Calculated properties

With MACE-MPA-0 (machine-learned potential), we obtain for CrMnTe2 (space group Imm2) a lowest optical phonon frequency at Γ (imaginary shown as negative) of 57.90 cm-1.
Calculations on ilmenite TiNiO3 (-2.4% biaxial strain in the (0001) plane) with GGA-PBE yield a volume of 10 Å3/atom. Measurements on unstrained TiNiO3 (R-3) find a volume of 10.08 Å³/atom (diffraction).